- CrB-type niobium monoboride in Cmcm: r2SCAN density of states within about 0.2 eV of the Fermi level 0.234 states/eV per atom, mean Fermi velocity 5.892 10⁵ m/s
- monoclinic Mg2Ca2Sr2Sb2AsP in Cm: MACE-MPA-0 (machine-learned potential) formation energy -0.97 eV/atom
- rhombohedral FeSc2KO6 in R-3: PBEsol hole mass (harmonic mean over directions) 5.059 m_e, shear modulus (Hill average) 52.77 GPa, Young's modulus (Hill average) 135.6 GPa, elastic constant C11 204.2 GPa, elastic constant C12 77.89 GPa, elastic constant C13 43.47 GPa
- tetragonal Zn4PdCu2 in I4/mmm: PET-OMAD-S (machine-learned potential) elastic constant C44 76.92 GPa, Poisson's ratio (Hill average) 0.344, longitudinal speed of sound in a polycrystal 4.538 km/s, transverse speed of sound in a polycrystal 2.213 km/s, elastic Debye temperature 305.6 K
- A15 RhNb3, -1% uniaxial deformation along [110]: PBEsol density of states within about 0.2 eV of the Fermi level 0.791 states/eV per atom, energy relative to the unstrained cell 1.102 meV/atom, uniaxial stress, positive in tension -2.138 GPa
- orthorhombic In2ScN3 in Immm: HSE06 calculated band gap 1.92 eV
- orthorhombic Al2MgSe4 in Cccm: TPSS electron effective mass 0.19 m_e
- monoclinic Mo5Ta in P2/m: r2SCAN density of states within about 0.4 eV of the Fermi level 0.491 states/eV per atom, highest zone-centre vibration of the computed cell 274.3 cm⁻¹
- SrNiCuSi in R3m: PBEsol+DMFT largest lasting moment of a d shell in the paramagnet 0.049 μB, largest instantaneous moment of a d shell 0.918 μB, mass enhancement of the quasiparticles 1.110
- monoclinic Se2O in C2: HSE06+D3 density 4.357 g/cm³, mean distance to the nearest neighbour 1.843 Å, lattice constant a 6.951 Å, lattice constant b 4.467 Å, lattice constant c 4.270 Å, β of the conventional cell 89.63 °
- orthorhombic SnGa2Sr3Si in Imm2: LDA density of states within about 0.2 eV of the Fermi level 0.315 states/eV per atom
- hexagonal AlAu2 in P6_3/mmc: PET-OMat-S (machine-learned potential) (remark: without LO-TO splitting) highest zone-center phonon 303 cm-1
- orthorhombic Lu3C in Immm, fixed Y3C cell: PET-OMat-S (machine-learned potential) (remark: without LO-TO splitting) highest zone-center phonon 365 cm-1
- LuScIn4S8 in C2/m, -3% biaxial strain in the (010) plane: HISS volume 23.0 Å³/atom
- Ga4PSb3 in R3m: PET-OMAD-S (machine-learned potential) volume 26.3 Å³/atom
- Ge in P43212: LAK volume 22.6 Å³/atom [measured: volume 20.45 Å³/atom (diffraction)]